Calculated properties

[HSE] 3R-MoSSe (R3m), sheet, 2 layers: calculated band gap = 1.42 eV [measured: MoSSe (Janus 1H monolayer, P3m1): optical gap = 1.75 eV (monolayer, 77 K, photoluminescence)]
[HSE06@PBE] ordered Si₀.₅Sn₀.₂₅Ge₀.₂₅ (P4̄m2, No. 115): calculated band gap = 0.58 eV